Calculated properties

* hexagonal Hf₄AuC₂S (P-6m2, no. 187): OFR2 DOS near E_F (about ±0.4 eV) 0.430 states/eV per atom
* Ca2Pt3PdZn4 (C222): N12 DOS near E_F (about ±0.4 eV) 0.300 states/eV per atom
* trigonal Cd₂ZnS₂Te (P3m1, no. 156): vdW-DF2 (remark: doubtful: it includes the strain energy of another functional's geometry) formation energy from the elements -0.6 eV per atom
* rhombohedral RbLaSe₂ (R-3m, no. 166): PBEsol volume per atom 33 Å³ per atom [measured: volume 33.60 Å³/atom (153 K, diffraction)]